Simulation summary

Formula & Space group & Case & lab value & Method & Remark & net magnetic moment μ [μB/atom] \\
\hline
trigonal HfVSnS$_6$ & No. 156 & ferromagnetically ordered & - & rev-vdW-DF2 & - & 0.11 \\
NpFe2Si2 & I4/mmm & +1.5% biaxial strain in the (001) plane & - & DFT-LDA & - & 0.00 \\
W3VTe8 & P-6m2 & - & - & DFT-LDA & - & 0.06 \\
rhombohedral MoNi$_4$ & No. 166 & cell parameters taken from MoPd$_4$ & - & DFT (r2SCAN) & - & 0.61 \\
cubic YV$_4$Cu$_3$O$_{12}$ & No. 204 & - & - & DFT-LDA & - & 0.00 \\
CrTi2MoN4 & R3m & - & - & DFT (r2SCAN) & - & 0.30 \\
trigonal Co$_3$Ni$_5$Si$_4$ & No. 156 & cell parameters taken from Co$_3$Ni$_5$Ge$_4$ & - & DFT (r2SCAN) & doubtful & 0.31 \\
tetragonal Mn$_3$FeAl$_4$ & No. 123 & -4.5% strain along [001], no Poisson relaxation & - & DFT (PBEsol) & - & 0.76 \\
tetragonal Ti$_2$Fe$_2$Rh$_2$SiAl & No. 115 & - & - & DFT (r2SCAN) & - & 0.12 \\
AlB2-type CrB2 & P6/mmm & +3% biaxial strain in the (0001) plane, other dimensions held & - & DFT (PBEsol) & - & 0.24 \\
hexagonal Co$_2$B (dicobalt boride) & No. 194 & cell parameters taken from Pt$_2$B & Co2B (I4/mcm): net moment = 0.54 μB/atom (at a low temperature, by magnetometry, on a single crystal) & SCAN & - & 0.90 \\
trigonal TaNb$_2$MoCo$_8$ & No. 156 & - & - & hybrid DFT (HSE06) & - & 1.61 \\